crystal  symmetry  system  functional  result  expt.
Al5N4As  Cm  Se substituting for N (site 1 of 2), 1 in 12  r2SCAN  lattice parameter a 5.586 Å; unit cell dimension b 17.56 Å; unit cell dimension c 3.198 Å; ⟨d_NN⟩ (dopant site, 4-fold coordination) 2.379 Å; per-atom volume change ΔV/V_0 6.244 %  -
BaMg2O3  Immm, orthorhombic  -  r2SCAN  lattice parameter a 3.592 Å; unit cell dimension b 4.175 Å; unit cell dimension c 10.58 Å  -
UCr6P4  P-6m2, hexagonal  -  r2SCAN  lattice parameter a 7.068 Å; unit cell dimension c 3.187 Å  -
MgPdNiO4  Imma  -  r2SCAN  lattice parameter a 5.887 Å; unit cell dimension b 6.024 Å; unit cell dimension c 8.559 Å  -
Ti3C2Si MAX phase  -  Nb_Ti (3-fold site), 1 of 24 replaced  r2SCAN  lattice parameter a 3.069 Å; unit cell dimension c 17.71 Å; ⟨d_NN⟩ (dopant site, 3-fold coordination) 2.138 Å; per-atom volume change ΔV/V_0 0.267 %  -
AlSbSe4  C2/m, monoclinic  -  r2SCAN+D3(BJ)  lattice parameter a 12.54 Å; unit cell dimension b 3.708 Å; unit cell dimension c 6.378 Å  -
PtPbBi6I12  R-3, rhombohedral  Cl_I (2-fold site), 1 of 24 replaced  r2SCAN+D3(BJ)  lattice parameter a 15.97 Å; unit cell dimension c 11.03 Å; ⟨d_NN⟩ (dopant site, 2-fold coordination) 2.771 Å; per-atom volume change ΔV/V_0 -0.662 %  -
rhombohedral BaBiO3  -  -  r2SCAN  lattice parameter a 6.196 Å; unit cell dimension c 14.96 Å  a = 6.179, c = 15.039 Å (diffraction)
NdRu2Ge2  I4/mmm  -  r2SCAN  lattice parameter a 4.278 Å; unit cell dimension c 10.00 Å; volumetric mass density 8.921 g cm⁻³; avg. NN distance r_NN 2.604 Å; shortest interatomic distance d_min 2.433 Å  a = 4.25, c = 9.979 Å (CeAl2Ga2 type)
Ca4GeS5  -  thin film exposing the (100) face, ~9 Å thick, indexed on the ordered crystal's axes  PBEsol  lattice parameter a 5.613 Å; unit cell dimension b 8.860 Å; avg. NN distance r_NN 2.614 Å; out-of-plane distance between the outermost atoms 7.984 Å  -
Na2AlBS4  C2, monoclinic  -  PBEsol  lattice parameter a 8.694 Å; unit cell dimension b 8.155 Å; unit cell dimension c 6.146 Å; volumetric mass density 2.286 g cm⁻³; avg. NN distance r_NN 2.189 Å; average distance from Na to its 4 nearest neighbors 2.787 Å  -
HfGe2  C2/c, monoclinic  -  r2SCAN  lattice parameter a 3.786 Å; unit cell dimension b 15.05 Å; unit cell dimension c 3.748 Å  -
PdNi4In  F-43m, cubic  -  r2SCAN  lattice parameter a 6.714 Å  -
Hg2Zn3Se5  Cm  Te substituting for Se (site 2 of 5), 1 in 15  r2SCAN  lattice parameter a 13.83 Å; unit cell dimension b 4.150 Å; unit cell dimension c 10.20 Å; ⟨d_NN⟩ (dopant site, 4-fold coordination) 2.661 Å; per-atom volume change ΔV/V_0 1.423 %  -
Mn4PSb3  Pm, monoclinic  -  PBEsol  lattice parameter a 5.847 Å; unit cell dimension b 3.514 Å; unit cell dimension c 6.183 Å; volumetric mass density 8.052 g cm⁻³; avg. NN distance r_NN 2.423 Å; average distance from Sb to its 6 nearest neighbors 2.622 Å  -
Ga8PAs7  P2, monoclinic  Cd_Ga (site 3 of 4), 1 of 16 replaced  r2SCAN  lattice parameter a 7.998 Å; unit cell dimension b 5.657 Å; unit cell dimension c 8.965 Å; ⟨d_NN⟩ (dopant site, 4-fold coordination) 2.572 Å; per-atom volume change ΔV/V_0 1.226 %  -